compound; symmetry; case; method; V/N [A^3/atom]; experiment
Ta₂GeSi₃; #38; -; DFT (PBE); 15.1; -
NaCl-type SnSe; -; -; r2SCAN meta-GGA; 27.2; volume 27.27 Å³/atom (diffraction)
TiCl₄; #13; -; PBE+D3(BJ); 24.8; TiCl4 (P21/c): volume 29.62 Å³/atom (150 K, diffraction)
PtNiSi2; Pmn21; -2.4% biaxial strain in the (001) plane; PET-OMat-S (machine-learned potential); 13.5; -
Sn₃TiS₂Se₆; #164; -; PET-OMAD-S+D3(BJ) (machine-learned potential); 22.0; -
HfZrVRe₃; #186; -; DFT (PBEsol); 16.7; -
PtSi; #221; -; DFT (PBE); 14.6; PtSi (Pnma): volume 14.79 Å³/atom (diffraction)
Cu₂SnF₆; #162; -; DFT (PBEsol); 13.4; -
PbNb₂O₆; #146; under biaxial strain of +1.5% in the (0001) plane; PET-OMAD-S (machine-learned potential); 14.0; unstrained PbNb2O6 (R3m): volume 13.62 Å³/atom (diffraction)
PdSb2; C2/c; -3.6% biaxial strain in the (001) plane; r2SCAN meta-GGA; 25.1; unstrained PdSb2 (Pa-3): volume 22.45 Å³/atom (diffraction)
BSb; P-6m2; -; DFT-LDA; 21.7; -
Zr₃TiPt₄Si₄; #6; under biaxial strain of +1% in the (001) plane; DFT (PBEsol); 15.9; -